{"formula": "cubic NaRhO2", "sg": "Fd-3m", "lab value": "NaRhO2 (R-3m): volume = 10.75 Å³/atom (diffraction)", "xc": "PET-OMat-S (machine-learned potential)", "volume [Å³ per atom]": 11.1}
{"formula": "In2BP2Sb", "sg": "I4mm", "xc": "DFT (PBE)", "D(E) averaged from about 0.2 eV below to about 0.2 eV above EF [states/eV per atom]": 0.576}
{"formula": "hexagonal InBN2", "sg": "P-6m2", "xc": "DFT (LDA)", "lowest zone-center optical phonon frequency (negative if imaginary) [cm-1]": -608.3}
{"formula": "orthorhombic BaSrHfZrO6", "sg": "Pmmm", "xc": "DFT (PBEsol)", "CBM effective mass [m0]": 0.47}
{"formula": "tetragonal InBP2", "sg": "P-4m2", "xc": "PBEsol+D3(BJ)", "volume [Å³ per atom]": 17.1}
{"formula": "B2 cobalt aluminide", "sg": "Pm-3m", "lab value": "formation enthalpy = -26.4 kcal/mol (CsCl type)", "xc": "RPBE", "ΔEf [eV atom⁻¹]": -0.58}
{"formula": "tetragonal Pb2BiNbO6", "sg": "P4/mmm", "xc": "DFT (PBEsol)", "volume [Å³ per atom]": 15.0}
{"formula": "WP", "sg": "P-6m2", "case": "+3% biaxial strain in the (0001) plane, other dimensions held", "xc": "DFT (PBEsol)", "remark": "without LO-TO splitting", "highest-frequency Γ mode without LO–TO splitting [cm-1]": 376}
{"formula": "trigonal PbSi7C4Ge4", "sg": "P3m1", "case": "pressurized to 7.5 GPa", "xc": "DFT (LDA)", "calculated electronic band gap [eV]": 0.00}
{"formula": "tetragonal PbSi2Ge3", "sg": "I-4m2", "case": "I-4m2 atomic arrangement", "xc": "DFT (PBE)", "volume [Å³ per atom]": 25.3}
{"formula": "cubic Ni7Pd", "sg": "Fm-3m", "xc": "DFT (PBEsol)", "K0 [GPa]": 222}
{"formula": "ZnScAlO4", "sg": "R3m", "xc": "DFT (PBEsol)", "hole effective mass (harmonic mean over directions) [m0]": 1.058}
{"formula": "beta-lithium aluminide", "sg": "Fd-3m", "xc": "DFT (PBEsol)", "D(E) averaged from about 0.2 eV below to about 0.2 eV above EF [states/eV per atom]": 0.189, "mean Fermi velocity ⟨vF⟩ [10⁵ m/s]": 5.450}
{"formula": "orthorhombic Sc5In2N7", "sg": "Immm", "case": "-1.6% uniaxial deformation along [100]", "xc": "PET-OMAD-S (machine-learned potential)", "volume [Å³ per atom]": 11.4}
{"formula": "hexagonal MoSeTe", "sg": "P6_3mc", "xc": "MS2", "remark": "doubtful: it includes the strain energy of another functional's geometry", "ΔEf [eV atom⁻¹]": -0.48}
{"formula": "trigonal Hg4SSeTe2", "sg": "P3m1", "xc": "Stillinger-Weber (force field)", "volume [Å³ per atom]": 29.9}
{"formula": "Ta4WS10", "case": "two-dimensional structure", "xc": "DFT (PBEsol)", "D(E) averaged from about 0.2 eV below to about 0.2 eV above EF [states/eV per atom]": 0.502}
{"formula": "tetragonal CoNi6O8", "sg": "I4/mmm", "xc": "DFT (r2SCAN)", "maximum local spin moment [Bohr magnetons]": 1.610}
{"formula": "tetragonal Hf2TiMoN4", "sg": "P4mm", "xc": "DFT (r2SCAN)", "remark": "doubtful: it includes the strain energy of another functional's geometry", "ΔEf [eV atom⁻¹]": -1.47}
{"formula": "cubic SrPbHf2O6", "sg": "Fm-3m", "xc": "DFT (PBE)", "remark": "doubtful: it includes the strain energy of another functional's geometry", "ΔEf [eV atom⁻¹]": -2.86}
{"formula": "tetragonal TiTaCo6", "sg": "P4/mmm", "case": "+2.25% [110]/[001] shear strain", "xc": "DFT (PBE)", "D(E) averaged from about 0.2 eV below to about 0.2 eV above EF [states/eV per atom]": 1.151, "total energy per atom referenced to zero strain [meV/atom]": 3.116, "τ_shear [GPa]": 3.738}
{"formula": "La2TiO5", "sg": "Pnma", "case": "-2% biaxial strain in the (001) plane", "xc": "DFT (r2SCAN)", "calculated electronic band gap [eV]": 3.89}
{"formula": "Pd4GeSi3", "sg": "Pm", "case": "+3.6% biaxial strain in the (001) plane", "xc": "DFT (PBEsol)", "longest center-to-vertex distance in the Ge coordination polyhedron [Å]": 2.952, "perpendicular strain ε⊥ along the (001) normal [%]": -3.514}
{"formula": "monoclinic YScSi2O7", "sg": "C2", "case": "under biaxial strain of -1% in the (001) plane", "xc": "DFT (PBE)", "calculated electronic band gap [eV]": 4.65}
{"formula": "rhombohedral ScInO3", "sg": "R3c", "case": "under biaxial strain of -2.4% in the (0001) plane", "xc": "PET-MAD-S 1.6 (machine-learned potential)", "total energy per atom referenced to zero strain [meV/atom]": 15.46, "average in-plane stress (tensile positive) [GPa]": -8.515}
{"formula": "monoclinic potassium hexabromostannate", "xc": "vdW-DF-C09", "CBM effective mass [m0]": 0.63}
{"formula": "trigonal HfNb2Mo3N6", "sg": "P3m1", "case": "-1.5% uniaxial deformation along [1-100]", "xc": "PET-MAD-S 1.6 (machine-learned potential)", "total energy per atom referenced to zero strain [meV/atom]": 2.780, "uniaxial stress (+ tensile, − compressive) [GPa]": -5.687}
{"formula": "InGaSSe", "sg": "P-6m2", "xc": "DFT (LDA)", "remark": "without LO-TO splitting", "highest-frequency Γ mode without LO–TO splitting [cm-1]": 327}
{"formula": "hexagonal WMoS2Se2", "sg": "P-6m2", "case": "under biaxial strain of -3% in the (0001) plane", "xc": "PBE+D3(BJ)", "volume [Å³ per atom]": 17.6}
{"formula": "tetragonal Cr2Fe2C", "sg": "P4/mmm", "case": "+1% uniaxial deformation along [001]", "xc": "DFT (PBE)", "remark": "doubtful", "volume [Å³ per atom]": 10.5}
{"formula": "monoclinic NbW2MoSi8", "sg": "P2/m", "xc": "PBE+SOC", "D(E) averaged from about 0.4 eV below to about 0.4 eV above EF [states/eV per atom]": 0.212}
{"formula": "tetragonal AlCu", "sg": "P4/mmm", "case": "-1.5% uniaxial deformation along [110]", "xc": "DFT (PBEsol)", "D(E) averaged from about 0.2 eV below to about 0.2 eV above EF [states/eV per atom]": 0.336, "mean Fermi velocity ⟨vF⟩ [10⁵ m/s]": 9.288, "total energy per atom referenced to zero strain [meV/atom]": 1.477, "uniaxial stress (+ tensile, − compressive) [GPa]": -1.717}